DFT results

penroseite (NiSe2)
functional: B3LYP
calculated least direct gap: 2.09 eV

MgNb2O6 [Pbcn]
functional: r²SCANh
calculated least direct gap: 5.02 eV
experimental value: optical gap 4.2 eV (single crystal, 15 K, optical absorption edge)

tetragonal Cs2Hg6S7 [P42nm, #102], structure from r2SCAN with the rVV10 vdW correction
functional: TASK
calculated least direct gap: 1.47 eV
experimental value: band gap 1.61 eV

galena (PbS), structure from r2SCAN with the rVV10 vdW correction
functional: G₀W₀@r²SCAN
calculated least direct gap: 1.00 eV
experimental value: smallest direct gap 0.41 eV (rocksalt, 300 K, direct)